First-principles data

orthorhombic ZrMo$_{3}$S$_{6}$Te$_{2}$ [Imm2]
functional: HSE06+D3(BJ)
remark: doubtful: it includes the strain energy of another functional's geometry
formation enthalpy: -0.94 eV atom⁻¹

hexagonal ZrHf$_{5}$O$_{6}$ [P$\bar{6}$]
functional: MACE-MPA-0 (machine-learned potential)
formation enthalpy: -2.46 eV atom⁻¹

tetragonal SnTe$_{3}$ [P4/nmm]
functional: PET-OMAD-S (machine-learned potential)
formation enthalpy: -0.12 eV atom⁻¹

Sn4GeS5Se5 [Cm], sheet, 1 layer
functional: vdW-DF3-opt1
remark: doubtful: it includes the strain energy of another functional's geometry
formation enthalpy: -0.29 eV atom⁻¹

rhombohedral Sc$_{3}$LaO$_{6}$ [R3]
functional: r2SCAN-L
remark: doubtful: the cell isn't fully relaxed
formation enthalpy: -3.69 eV atom⁻¹

hexagonal WPdP$_{2}$ [P6$_{3}$/mmc]
functional: r2SCAN+SOC
remark: doubtful: it includes the strain energy of another functional's geometry
formation enthalpy: -0.39 eV atom⁻¹

In4B4P2Sb5As [Fmm2]
functional: PET-OMAD-S (machine-learned potential)
formation enthalpy: 0.23 eV atom⁻¹

cubic NiTi$_{2}$ [Fd$\bar{3}$m]
functional: rVV10
remark: doubtful: it includes the strain energy of another functional's geometry
formation enthalpy: -0.27 eV atom⁻¹
lab value: formation enthalpy -75.8 kJ/mol, or -0.262 eV per atom (give or take 0.018, by solution calorimetry)

tetragonal GaNiRuV [I$\bar{4}$m2]
functional: PBEsol
formation enthalpy: -0.35 eV atom⁻¹

monoclinic Ni$_{4}$Pt$_{3}$Co$_{2}$ [C2/m]
functional: r2SCAN+rVV10
remark: doubtful: it includes the strain energy of another functional's geometry
formation enthalpy: -0.11 eV atom⁻¹

BaSr2Lu4O9 [R32]
functional: PBEsol
formation enthalpy: -3.30 eV atom⁻¹

hexagonal CoIrTa [P6$_{3}$/mmc]
functional: r2SCAN
formation enthalpy: -0.42 eV atom⁻¹

cubic MoWNb$_{2}$ [F$\bar{4}$3m]
functional: SevenNet-0 (machine-learned potential)
formation enthalpy: -0.18 eV atom⁻¹

yttrium manganese aluminum silicide (Y3MnAl3Si2) [P-62m]
functional: SevenNet-0 (machine-learned potential)
formation enthalpy: -0.63 eV atom⁻¹

tetragonal Pd$_{2}$RuHf$_{3}$ [P4/mmm]
functional: r2SCAN
formation enthalpy: -0.69 eV atom⁻¹

orthorhombic IrZr [Cmcm]
functional: PET-MAD-S 1.6 (machine-learned potential)
formation enthalpy: -0.97 eV atom⁻¹